* alpha-titanium aluminium carbide 312, ε_[0001] = -1.5%, uniaxial: PBEsol lattice parameter along the a axis 3.059 Å, c lattice constant 18.23 Å, theoretical density 4.377 g/cm^3, average nearest-neighbour interatomic distance 2.209 Å, minimum first-shell coordination distance d_min of Al 2.844 Å, d_max from Al to its first coordination shell 3.059 Å; vs lab value: unstrained Ti3AlC2 (312 MAX phase, P63/mmc): density = 4.2 g/cm³; unstrained Ti3AlC2 (P63/mmc): a = 3.07, c = 18.58 Å (polycrystal)
* Mg3ZnO4 (space group R-3m, rhombohedral), under biaxial strain of -0.75% in the (10-10) plane: PBEsol lattice parameter along the a axis 2.995 Å, c lattice constant 29.02 Å, theoretical density 4.494 g/cm^3, average nearest-neighbour interatomic distance 2.095 Å, minimum first-shell coordination distance d_min of Zn 2.121 Å, d_max from Zn to its first coordination shell 2.141 Å
* gadolinium scandium oxide (space group Pnma, orthorhombic), under biaxial strain of +1% in the (001) plane: PBE lattice parameter along the a axis 5.841 Å, lattice parameter b 8.105 Å, c lattice constant 5.472 Å, theoretical density 6.415 g/cm^3, average nearest-neighbour interatomic distance 2.148 Å, minimum first-shell coordination distance d_min of Gd 2.270 Å; vs lab value: GdScO3 (orthorhombic perovskite, Pnma): a = 5.745, b = 7.931, c = 5.481 Å (Pnma setting, powder X-ray diffraction, on the paper's own axes); unstrained GdScO3 (perovskite, Pnma): density = 6.638 g/cm³ (from unit-cell volume)
* Eu2SeTe (space group R-3m, rhombohedral), under biaxial strain of +0.8% in the (0001) plane: PBE lattice parameter along the a axis 4.486 Å, c lattice constant 21.77 Å, theoretical density 6.703 g/cm^3, average nearest-neighbour interatomic distance 3.128 Å, minimum first-shell coordination distance d_min of Te 3.235 Å, d_max from Te to its first coordination shell 3.235 Å
* VPO5 (space group C2/c): r2SCAN lattice parameter along the a axis 7.155 Å, lattice parameter b 7.166 Å, c lattice constant 6.984 Å, theoretical density 3.436 g/cm^3, average nearest-neighbour interatomic distance 1.604 Å, lattice angle β of the conventional cell 119.1 degrees
* Pr2Fe3Ga9 (space group Cmcm, orthorhombic): PBE lattice parameter along the a axis 12.91 Å, lattice parameter b 7.513 Å, c lattice constant 9.853 Å
* CsRb3H4 (space group Pm-3m): PBEsol lattice parameter along the a axis 6.032 Å, theoretical density 2.976 g/cm^3, average nearest-neighbour interatomic distance 3.016 Å, minimum first-shell coordination distance d_min of Rb 3.016 Å, d_max from Rb to its first coordination shell 3.016 Å
* Hf2Ti3N5 (space group C2/m, monoclinic), under biaxial strain of +1% in the (001) plane: r2SCAN lattice parameter along the a axis 9.858 Å, lattice parameter b 4.417 Å, c lattice constant 6.910 Å, theoretical density 8.967 g/cm^3, average nearest-neighbour interatomic distance 2.148 Å, minimum first-shell coordination distance d_min of N 2.124 Å
* TlTi5S8 (space group C2/m), -1.2% biaxial strain in the (001) plane: r2SCAN lattice parameter along the a axis 17.60 Å, lattice parameter b 3.390 Å, c lattice constant 8.986 Å, theoretical density 4.478 g/cm^3, average nearest-neighbour interatomic distance 2.479 Å, minimum first-shell coordination distance d_min of S 2.382 Å
* Fe4AsPCl2 (space group P4mm, tetragonal), under biaxial strain of +2% in the (001) plane: PBE+D3(BJ) lattice parameter along the a axis 3.506 Å, c lattice constant 22.68 Å, theoretical density 4.766 g/cm^3, average nearest-neighbour interatomic distance 2.363 Å, minimum first-shell coordination distance d_min of Cl 2.406 Å, d_max from Cl to its first coordination shell 2.422 Å
* wurtzite indium monoarsenide (space group P6_3mc, hexagonal): PBEsol lattice parameter along the a axis 4.298 Å, c lattice constant 7.062 Å, theoretical density 5.576 g/cm^3, average nearest-neighbour interatomic distance 2.636 Å, minimum first-shell coordination distance d_min of In 2.636 Å, d_max from In to its first coordination shell 2.644 Å; vs lab value: a = 4.274 Å (wurtzite); InAs (zincblende, F-43m): density = 5.67 g/cm³ (300 K)
* Zr3Fe2Sb3P (space group P6_3/mcm, hexagonal): PBE lattice parameter along the a axis 8.399 Å, c lattice constant 5.688 Å
* Sc5In2GaN8 (space group Cm), +1.5% uniaxial strain along [100]: PBEsol lattice parameter along the a axis 21.17 Å, lattice parameter b 3.171 Å, c lattice constant 5.487 Å, theoretical density 5.766 g/cm^3, average nearest-neighbour interatomic distance 2.218 Å, minimum first-shell coordination distance d_min of N 2.161 Å
* CdHgZnTe3 (space group P3m1, trigonal): PBE lattice parameter along the a axis 4.582 Å, c lattice constant 11.27 Å, theoretical density 6.169 g/cm^3, average nearest-neighbour interatomic distance 2.776 Å
* Mg3BiPAs2 (space group P-6m2, hexagonal), under 2 GPa pressure: PBEsol lattice parameter along the a axis 4.578 Å, c lattice constant 10.78 Å, theoretical density 3.928 g/cm^3, average nearest-neighbour interatomic distance 2.549 Å, minimum first-shell coordination distance d_min of P 2.634 Å, d_max from P to its first coordination shell 2.643 Å
* In7PAs3Sb3 (space group Imm2), -1% biaxial strain in the (001) plane: PBE lattice parameter along the a axis 4.451 Å, lattice parameter b 4.451 Å, c lattice constant 44.80 Å, theoretical density 5.332 g/cm^3, average nearest-neighbour interatomic distance 2.711 Å, minimum first-shell coordination distance d_min of As 2.693 Å
* AgMnSi3O8 (space group Pc, monoclinic): PBE+U lattice parameter along the a axis 8.377 Å, lattice parameter b 4.998 Å, c lattice constant 11.30 Å, lattice angle β of the conventional cell 127.6 degrees
* Sr2ZrHfO6 (space group P4/mmm, tetragonal), under 16 GPa pressure: r2SCAN lattice parameter along the a axis 4.022 Å, c lattice constant 8.045 Å, theoretical density 6.904 g/cm^3, average nearest-neighbour interatomic distance 2.172 Å, minimum first-shell coordination distance d_min of Zr 2.011 Å, d_max from Zr to its first coordination shell 2.025 Å
* SnSiO4 (space group Pmn2_1, orthorhombic): PBEsol lattice parameter along the a axis 2.963 Å, lattice parameter b 9.105 Å, c lattice constant 4.429 Å, theoretical density 5.859 g/cm^3, average nearest-neighbour interatomic distance 1.861 Å, minimum first-shell coordination distance d_min of Sn 2.004 Å
* PbVOF4 (space group Fdd2, orthorhombic): PBE+U lattice parameter along the a axis 8.373 Å, lattice parameter b 27.29 Å, c lattice constant 7.422 Å
* chalcopyrite CuGaSe2 (space group I-42d), +0.8% biaxial strain in the (001) plane: PBEsol lattice parameter along the a axis 5.635 Å, c lattice constant 11.01 Å, theoretical density 5.535 g/cm^3, average nearest-neighbour interatomic distance 2.408 Å, minimum first-shell coordination distance d_min of Se 2.394 Å, d_max from Se to its first coordination shell 2.448 Å; vs lab value: unstrained CuGaSe2 (chalcopyrite, I-42d): a = 5.618, c = 11.01 Å (298 K), density = 5.56 g/cm³
* tricopper germanide (space group P-6m2, hexagonal): PBEsol lattice parameter along the a axis 2.691 Å, c lattice constant 8.199 Å, theoretical density 8.505 g/cm^3, average nearest-neighbour interatomic distance 2.547 Å, minimum first-shell coordination distance d_min of Cu 2.522 Å, d_max from Cu to its first coordination shell 2.691 Å
* Sc6InN7 (space group Immm, orthorhombic), under 6 GPa pressure: LDA lattice parameter along the a axis 3.136 Å, lattice parameter b 4.424 Å, c lattice constant 21.87 Å, theoretical density 5.282 g/cm^3, average nearest-neighbour interatomic distance 2.188 Å, minimum first-shell coordination distance d_min of N 2.160 Å
* AgHgIn6 (space group P-6m2, hexagonal), under biaxial strain of -0.5% in the (0001) plane: PBEsol lattice parameter along the a axis 6.497 Å, c lattice constant 5.207 Å, theoretical density 8.702 g/cm^3, average nearest-neighbour interatomic distance 3.187 Å, minimum first-shell coordination distance d_min of Hg 3.204 Å, d_max from Hg to its first coordination shell 3.249 Å
* ScAu2FeO4 (space group C2/m, monoclinic): r2SCAN lattice parameter along the a axis 5.482 Å, lattice parameter b 3.143 Å, c lattice constant 12.21 Å, theoretical density 8.815 g/cm^3, average nearest-neighbour interatomic distance 2.055 Å, lattice angle β of the conventional cell 90.02 degrees
* W3NbS8 (space group P-6m2, hexagonal), under biaxial strain of +1.5% in the (0001) plane: PBE+D3(BJ) lattice parameter along the a axis 3.236 Å, c lattice constant 23.98 Å, theoretical density 6.880 g/cm^3, average nearest-neighbour interatomic distance 2.431 Å, minimum first-shell coordination distance d_min of W 2.424 Å, d_max from W to its first coordination shell 2.425 Å
* MnMoAs2Cl2 (space group Cm, monoclinic), under biaxial strain of +2.4% in the (001) plane: rev-vdW-DF2 lattice parameter along the a axis 11.93 Å, lattice parameter b 3.373 Å, c lattice constant 5.829 Å, theoretical density 5.264 g/cm^3, average nearest-neighbour interatomic distance 2.459 Å, minimum first-shell coordination distance d_min of As 2.404 Å
* YV4Tl8 (space group I4/mmm, tetragonal): PBE lattice parameter along the a axis 10.14 Å, c lattice constant 5.797 Å
* GaAlP2 (space group P3m1, trigonal), ε_[1-100] = +2%, uniaxial: PBEsol lattice parameter along the a axis 3.904 Å, c lattice constant 6.318 Å, theoretical density 3.201 g/cm^3, average nearest-neighbour interatomic distance 2.368 Å, minimum first-shell coordination distance d_min of Ga 2.369 Å, d_max from Ga to its first coordination shell 2.385 Å
* BaEu2Cu4Si16 (space group I4/mmm): PBE+U lattice parameter along the a axis 6.094 Å, c lattice constant 22.28 Å
* Li2TaNbO6 (space group R-3, rhombohedral), under biaxial strain of +1.5% in the (0001) plane: PBE lattice parameter along the a axis 5.288 Å, c lattice constant 13.71 Å, theoretical density 5.757 g/cm^3, average nearest-neighbour interatomic distance 2.012 Å, minimum first-shell coordination distance d_min of Ta 2.004 Å, d_max from Ta to its first coordination shell 2.004 Å
* ScVAs3I3 (space group Pm, monoclinic), under biaxial strain of -1.2% in the (001) plane: PBE+D3(BJ) lattice parameter along the a axis 5.539 Å, lattice parameter b 3.687 Å, c lattice constant 11.02 Å, theoretical density 5.327 g/cm^3, average nearest-neighbour interatomic distance 2.626 Å, minimum first-shell coordination distance d_min of V 2.583 Å